Computed values

[hybrid DFT (HSE06)] Pb2ZrO2Se2 (I4/mmm, tetragonal): C33 = 102.2 GPa, C44 = 29.79 GPa, ν_VRH = 0.257, longitudinal acoustic velocity (polycrystalline average) = 4.306 km s⁻¹, transverse elastic wave velocity in the polycrystal = 2.462 km s⁻¹, Debye temperature derived from elastic moduli = 298.0 K
[MACE-MPA-0 (machine-learned potential)] Ba2Zn2As2O (I4/mmm, tetragonal): atomic volume = 23.6 Å³ per atom
[hybrid DFT (HSE06)] BeAg2SnTe4 (Ama2): calculated electronic band gap = 0.51 eV
[DFT (r2SCAN)] Hf4N3 (C2/m, monoclinic): a-axis lattice constant = 10.66 Å, lattice constant b = 3.203 Å, c-axis lattice parameter = 5.517 Å, crystal density = 13.58 g/cm3, ⟨d_NN⟩ = 2.220 Å, cell angle beta (conventional cell) = 100.9 °
[HISS] Ta3ReS6Se2 (Imm2, orthorhombic), +3% biaxial strain in the (010) plane, other dimensions held: D(E) averaged from about 0.4 eV below to about 0.4 eV above E_F = 0.291 states/eV per atom
[DFT-PBEsol] Li3TaO4 (Pmn21, orthorhombic), at 2.5 GPa: atomic volume = 10.2 Å³ per atom [experimental value: Li3TaO4 (C2/c) at ambient pressure: volume 9.43 Å³/atom (293 K, diffraction)]
[DFT (r2SCAN)] PbHg2SeTe2 (I4/mmm): D(E) averaged from about 0.2 eV below to about 0.2 eV above E_F = 0.409 states/eV per atom
[MACE-MPA-0 (machine-learned potential)] Fe14CoNi (I4/mmm, tetragonal): atomic volume = 11.8 Å³ per atom